* FeIr3 (space group Pm-3m), +0.8% uniaxial strain along [001]: r2SCAN meta-GGA atomic volume 14 Å3/atom
* Ga3Al4P6Sb (space group R3m): r2SCAN meta-GGA atomic volume 21 Å3/atom
* NiPtSi2 (space group Pmc21): SevenNet-l3i5 (machine-learned potential) atomic volume 14 Å3/atom
* La4Ir3Sn (space group Pmm2), at 3 GPa: DFT (PBEsol) atomic volume 24 Å3/atom
* PdAuAl2 (space group P-3m1): DFT (PBEsol) atomic volume 17 Å3/atom
* Hf2ZrSnS8 (space group P1): rev-vdW-DF2 atomic volume 23 Å3/atom
* fct CoPt, spins parallel: DFT (PBEsol) atomic volume 13 Å3/atom [observed: CoPt (P4/mmm): volume 13.34 Å³/atom (diffraction)]
* Cu2ZnGaTe4 (space group I-4), +1% uniaxial strain along [100]: DFT (PBEsol) atomic volume 26 Å3/atom
* MnP-type PdSi (space group Pnma): PET-OMat-S (machine-learned potential) atomic volume 15 Å3/atom [observed: volume 14.65 Å³/atom (diffraction)]
* La3LuNi4Sn2 (space group Amm2): PET-OMat-S (machine-learned potential) atomic volume 22 Å3/atom
* La2YMn4Sn4 (space group Immm): HSE06 hybrid DFT (remark: not the ground state) atomic volume 25 Å3/atom
* Al2Se5 (space group C2/m): HSE06+D3 atomic volume 26 Å3/atom
* ordered SrZr0.5Ti0.5O3 (space group Fm-3m): HSE06 hybrid DFT atomic volume 13 Å3/atom
* rhombohedral BiFeO3, -2% biaxial strain in the (11-20) plane: DFT (PBEsol) atomic volume 12 Å3/atom [observed: unstrained BiFeO3 (R3c): volume 12.40 Å³/atom (10 K, diffraction)]
* C2N2O (space group Cmce): r²SCAN+D4 atomic volume 17 Å3/atom
* Ba2CaTaO6 (space group C2/m), +0.5% biaxial strain in the (001) plane: r2SCAN meta-GGA atomic volume 16 Å3/atom
* Hf5Ga4 (space group P63/mcm): MACE-MPA-0 (machine-learned potential) atomic volume 19 Å3/atom
* Ta2Mo4C3 (space group Cm): r2SCAN meta-GGA atomic volume 13 Å3/atom
* Ti3Mo2Al (space group P4/mmm): DFT (PBEsol) atomic volume 16 Å3/atom
* Pb3SSeTe (space group Imm2): PET-OMAD-S (machine-learned potential) atomic volume 29 Å3/atom
* Fe6PtNi (space group I4/mmm): PET-OMat-S (machine-learned potential) atomic volume 12 Å3/atom
* Cd6S5Te (space group R3), -0.5% uniaxial strain along [1-100]: r2SCAN meta-GGA atomic volume 27 Å3/atom
* C6H6BrN (space group P21/m), at 3 GPa: PET-OMAD-S+D3(BJ) (machine-learned potential) atomic volume 9 Å3/atom [observed: C6H6BrN (P21/m) at ambient pressure: volume 11.43 Å³/atom (120 K, diffraction)]
* B2 MnPd (space group Pm-3m): WC (remark: not the ground state) atomic volume 15 Å3/atom [observed: volume 15.63 Å³/atom (diffraction)]
* Ba2GdSbO6 (space group Fm-3m): SevenNet-l3i5 (machine-learned potential) atomic volume 16 Å3/atom
* HfNbCGe (space group P-3m1), -2.4% biaxial strain in the (11-20) plane: r2SCAN meta-GGA atomic volume 15 Å3/atom
* MnFe8Co3Pd4 (space group P4mm): r2SCAN meta-GGA atomic volume 13 Å3/atom
* F (space group R-3m), at 6 GPa: r²SCAN+D3(BJ) (remark: doubtful: two programs disagree under rVV10) atomic volume 11 Å3/atom
* La2ScLuO6 (space group Pm): MACE-MPA-0 (machine-learned potential) atomic volume 17 Å3/atom
* Ti2MoNi (space group Fm-3m): PET-OMat-S (machine-learned potential) atomic volume 15 Å3/atom
* WAs2 (space group C2/m): HISS atomic volume 16 Å3/atom
* KMnF3 (space group I4/mcm), +3% uniaxial strain along [001]: PET-OMat-S+D3(BJ) (machine-learned potential) (remark: not the ground state) atomic volume 15 Å3/atom [observed: unstrained KMnF3 (Pm-3m): volume 14.65 Å³/atom (293 K, diffraction)]